GFN1-xTB (tight binding) gives rhombohedral GeSi<sub>6</sub>C<sub>7</sub> [R3m] a calculated bandgap energy of 2.24 eV.
r2SCAN meta-GGA predicts that trigonal Al<sub>3</sub>NP<sub>2</sub> [P3m1] has a calculated bandgap energy of 0.59 eV.
DFT (PBE) predicts that monoclinic YSc<sub>3</sub>In<sub>2</sub>N<sub>6</sub> [Cm] (-2.25% axial strain along [100] at fixed cross-section) has a calculated bandgap energy of 0.96 eV.
HSE06@PBE gives a 2D slab of Ge<sub>4</sub>NH<sub>4</sub>Cl a calculated bandgap energy of 2.09 eV.
HSE06@PBE gives Y2TaNbO8 [C2] a calculated bandgap energy of 5.64 eV.
HSE06 hybrid DFT predicts that orthorhombic BaPbTi<sub>2</sub>O<sub>6</sub> [Pmm2] (with the lattice vectors of BaPbZr<sub>2</sub>O<sub>6</sub>) has a calculated bandgap energy of 3.07 eV.
DFT (PBE) gives zinc blende aluminum phosphide (with the lattice vectors of GaP) a calculated bandgap energy of 1.66 eV. As measured, unstrained AlP (F-43m) has a band gap of 2.5 eV.
B3LYP predicts that orthorhombic ScInGaN<sub>3</sub> [Imm2] (+2.4% biaxial strain parallel to (001)) has a calculated bandgap energy of 2.68 eV.
DFT (PBEsol) gives tetragonal Ba<sub>2</sub>ZrTiO<sub>6</sub> [P4mm] a calculated bandgap energy of 2.32 eV. Measurements on Ba2ZrTiO6 (alloy, Pm-3m) find a band gap of 3.3 eV (diffuse reflectance).
DFT-LDA gives ZnSc2O4 [Fd-3m] a calculated bandgap energy of 2.94 eV.
GW (G₀W₀@PBEsol) gives tetragonal BaTiO<sub>2</sub>S [P4/mmm] (with the lattice vectors of PbTiO<sub>2</sub>S) a calculated bandgap energy of 1.70 eV.
PBEsol+D3 gives monoclinic ordered Mg<sub>0.375</sub>Zn<sub>0.625</sub>O [Pm] (shear strain of +1.5% between the [001] and [010] directions) a calculated bandgap energy of 1.68 eV.
DFT-LDA gives tetragonal zirconia (external pressure of 8 GPa) a calculated bandgap energy of 3.98 eV. Experimentally, ZrO2 (tetragonal, P42/nmc) at ambient pressure has a band gap of 5.8 eV.
HSE06@PBE gives orthorhombic SiCN<sub>2</sub>H<sub>5</sub>BrCl<sub>2</sub> [Pmm2] a calculated bandgap energy of 1.91 eV.
HSEsol gives LiNiO6Br [P312] a calculated bandgap energy of 2.71 eV.
HSE06 hybrid DFT gives trigonal ordered In<sub>0.5</sub>Ga<sub>0.5</sub>As [P3m1] (with the lattice vectors of InGaP<sub>2</sub>) a calculated bandgap energy of 0.86 eV. Experimentally, In0.5Ga0.5As (alloy) has a band gap of 0.8 eV (polycrystal, 100 K, direct, n = 5e16 to 2.5e18 cm-3, photoconductivity).